compound  space group  case  functional  remark  theoretical bandgap [eV]  measured
Sr2HfRuO6  C2/m, No. 12  +1% (100) biaxial strain, out-of-plane dimension fixed  PBE  -  0.00  -
Li5TaO5  C2/m, No. 12  -  r2SCAN  -  4.28  -
ordered Mg0.5Zn0.5O  P3m1, No. 156  under biaxial strain of +3% in the (0001) plane  HSE06@PBE  -  3.54  Mg0.5Zn0.5O (alloy, P63mc): band gap = 4.5 eV (film)
Ba2ZrTiO6  P4/mmm, No. 123  -  PBEsol  -  1.76  Ba2ZrTiO6 (alloy, Pm-3m): band gap = 3.3 eV (diffuse reflectance)
Mg4SeTe3  P3m1  +1% biaxial strain in the (0001) plane  PBE  -  1.96  -
rutile NiF2  P42/mnm  -  AM05  doubtful  0.00  band gap = 9.0 eV
zinc-blende beryllium oxide  -  -  GW (G0W0@PBE)  -  9.40  BeO (P63mc): band gap = 10.6 eV
rhodochrosite (MnCO3)  R-3c  -  r2SCAN  not the ground state  2.94  -
GeBi4Te7  P-3m1, No. 164  -  HSE06  -  0.71  band gap = 0.21 eV (powder, temperature dependence of resistivity in the intrinsic region)
Zr2Al3C4  P63/mmc  +1.5% shear strain between [0001] and [11-20]  PBEsol  -  0.00  -
AgInCuSn  Pmn21  +2.4% shear strain between [100] and [010]  PBEsol  -  0.00  -
KCo2As2  I4/mmm, No. 139  -  MS2  -  0.00  band gap = 0 eV (a metal, no gap)